Ca2MoO5 (C2), 6 GPa
functional: HSEsol
theoretical minimum direct band gap: 4.720 eV

ZnAl2O4 (Cmcm)
functional: DFT-LDA
theoretical minimum direct band gap: 3.783 eV

In3AsS3 (Cm), +4.5% strain along [001], no Poisson relaxation
functional: HSE
theoretical minimum direct band gap: 0.951 eV
E_strain: 10.20 meV atom⁻¹
σ_uniaxial (tensile > 0): 2.493 GPa

Ca2AlAsO6 (Fm-3m)
functional: HSE
theoretical minimum direct band gap: 4.081 eV

Cd5Hg2S6Se (Imm2), +2% strain along [100], no Poisson relaxation
functional: vdW-DF-C09
theoretical minimum direct band gap: 0.353 eV

trigonal Cs3Bi2Br9, under biaxial strain of +3% in the (0001) plane
functional: DD-r2SCANH
theoretical minimum direct band gap: 4.389 eV
measured: unstrained Cs3Bi2Br9 (trigonal layered perovskite derivative, P-3m1): optical gap 2.6 eV (powder, UV-vis diffuse reflectance)

MgHgS2 (P-4m2)
functional: PBE0@PBE
theoretical minimum direct band gap: 2.814 eV

K2RbBiF6 (R3), under biaxial strain of +1% in the (11-20) plane
functional: DD-RSH-CAM
theoretical minimum direct band gap: 9.422 eV

SrCa4O5 (C2/m), under biaxial strain of +1.6% in the (001) plane, other dimensions fixed
functional: HISS
theoretical minimum direct band gap: 6.347 eV

LiSr2AgO4 (P4/mmm), +1.5% uniaxial strain parallel to [001]
functional: rVV10
theoretical minimum direct band gap: 0.627 eV

CuPt-ordered InGaP2 (R3m)
functional: r2SCANh
theoretical minimum direct band gap: 1.587 eV
measured: band gap 1.8 eV (CuPt-ordered, 298 K, approximate, spontaneously ordered sample)

Na2PtI6 (R-3), +3% strain along [11-20], no Poisson relaxation
functional: HSEsol
theoretical minimum direct band gap: 2.003 eV

CaMg2P2O8 (P-3), with the lattice vectors of SrMg2P2O8
functional: RS-DDH
theoretical minimum direct band gap: 8.787 eV

GaNbO4 (I-4), -1% uniaxial strain along [110]
functional: DD-RSH-CAM
theoretical minimum direct band gap: 9.430 eV

PbSnSSe (R3m), under biaxial strain of +2.4% in the (0001) plane
functional: PBE0-1/3
remark: doubtful: the cells may differ in a second way, such as a distortion that only some of them made, so their differences needn't come from the stated change
theoretical minimum direct band gap: 1.322 eV

Si2N2O (Cmc2_1), under biaxial strain of -3% in the (010) plane
functional: DFT-LDA
theoretical minimum direct band gap: 5.484 eV

In2GaP2As (I-4m2), under biaxial strain of +3% in the (001) plane
functional: r2SCAN50
theoretical minimum direct band gap: 3.011 eV

SrAg2PbCl6 (R-3), +1.5% strain along [1-100], no Poisson relaxation
functional: MN12-SX
theoretical minimum direct band gap: 4.750 eV

Rb2SCl6 (Fm-3m), +1% uniaxial strain along [111], other dimensions held
functional: WC
theoretical minimum direct band gap: 2.368 eV

AlB2N3 (Cmc21)
functional: HSE
theoretical minimum direct band gap: 6.083 eV

Bi2O2Se (I4/mmm)
functional: HSE
theoretical minimum direct band gap: 2.185 eV

Al5P2Sb3 (Imm2)
functional: HISS+SOC
theoretical minimum direct band gap: 1.528 eV

CaHfN2 (R-3m)
functional: HSE
theoretical minimum direct band gap: 2.359 eV

SnSiO4 (I-4), +4.5% biaxial strain in the (001) plane
functional: WC
theoretical minimum direct band gap: 3.488 eV